We ran DFT (r2SCAN) on Y2RuZn3 [No. 166] and found that its net magnetization is 0.00 Bohr magnetons per atom.
When InGaTe2 [C2/m] is calculated with r2SCANh, the net magnetization is 0.00 Bohr magnetons per atom.
When LaHBr2 [No. 194] is calculated with DFT-PBE, the net magnetization is 0.00 Bohr magnetons per atom.
We ran DFT (r2SCAN) on BaLa2ZrO6 [No. 148] and found that its net magnetization is 0.00 Bohr magnetons per atom.
We ran DFT-PBE on NaMgCl3 [No. 148] and found that its net magnetization is 0.00 Bohr magnetons per atom.
When InAlN2 [Pna21] is calculated with DFT (r2SCAN), the net magnetization is 0.00 Bohr magnetons per atom.
When NaCoCrF6 [No. 146] is calculated with r2SCAN+U, the net magnetization is 0.67 Bohr magnetons per atom.
We ran DFT (r2SCAN) on KBeMnF6 [C2/c] (remark: the magnetic order is undecided) and found that its net magnetization is 0.00 Bohr magnetons per atom.
When zinc-blende BeSe [F-43m] is calculated with r2SCAN+rVV10, the net magnetization is 0.00 Bohr magnetons per atom.
When SrMgAl [No. 189] is calculated with DFT (r2SCAN), the net magnetization is 0.00 Bohr magnetons per atom.
When NaSnN [No. 186] is calculated with DFT (r2SCAN), the net magnetization is 0.00 Bohr magnetons per atom.
We ran r2SCAN+D3 on bismuth telluride chloride [No. 186] and found that its net magnetization is 0.00 Bohr magnetons per atom.
We ran DFT (r2SCAN) on rhodium vanadate [No. 63] and found that its net magnetization is 0.00 Bohr magnetons per atom.
We ran r2SCAN+D4 on C4O2N4S2 [No. 2] and found that its net magnetization is 0.00 Bohr magnetons per atom.
We ran r2SCAN+U on double perovskite barium magnesium tungstate and found that its net magnetization is 0.00 Bohr magnetons per atom.
We ran DFT (r2SCAN) on quaternary Heusler MnCoRhSn and found that its net magnetization is 1.29 Bohr magnetons per atom. Experimentally, it has a saturation moment per atom of 1.208 μB (5 K, SQUID magnetometry).
We ran DFT (r2SCAN) on LiNiGaF6 [No. 102] (remark: the magnetic order is undecided) and found that its net magnetization is 0.22 Bohr magnetons per atom.
When BeSiO3 [No. 167] is calculated with DFT-PBE, the net magnetization is 0.00 Bohr magnetons per atom.
We ran r2SCAN+U on NaSiBO4 [P-3] and found that its net magnetization is 0.00 Bohr magnetons per atom.
We ran r2SCAN+U on FeScIrO6 [No. 102] and found that its net magnetization is 0.22 Bohr magnetons per atom.
When Mo4O9 [No. 156] is calculated with r2SCAN+rVV10, the net magnetization is 0.00 Bohr magnetons per atom.
When YCo2B2 [No. 139] is calculated with DFT-PBE, the net magnetization is 0.00 Bohr magnetons per atom.
When BaCaHgAs2 [No. 119] is calculated with r2SCAN+rVV10, the net magnetization is 0.00 Bohr magnetons per atom.
When RbCuZrS3 [Cmcm] is calculated with DFT-PBE, the net magnetization is 0.00 Bohr magnetons per atom.
We ran DFT-PBE on Ho2O2BrCl [Pmma] (remark: 4f moments left out) and found that its net magnetization is 0.00 Bohr magnetons per atom.
When LaMn3Cr4O12 [Im-3] is calculated with DFT (r2SCAN), the net magnetization is 0.00 Bohr magnetons per atom.
When Ti3FeB5 [No. 38] is calculated with DFT (r2SCAN) (remark: the magnetic order is undecided), the net magnetization is 0.14 Bohr magnetons per atom.
We ran DFT-PBE on NbVF6 [No. 87] and found that its net magnetization is 0.00 Bohr magnetons per atom.
When YAcSeS2 [Cmc21] is calculated with r2SCAN+rVV10, the net magnetization is 0.00 Bohr magnetons per atom.
We ran r2SCAN+rVV10 on Tl2TiF6 [No. 164] and found that its net magnetization is 0.00 Bohr magnetons per atom.
We ran DFT (r2SCAN) on Rb2KCdF5 [No. 123] and found that its net magnetization is 0.00 Bohr magnetons per atom.
When Ruddlesden-Popper Ba2ZrO4 [I4/mmm] is calculated with hybrid DFT (HSE06), the net magnetization is 0.00 Bohr magnetons per atom.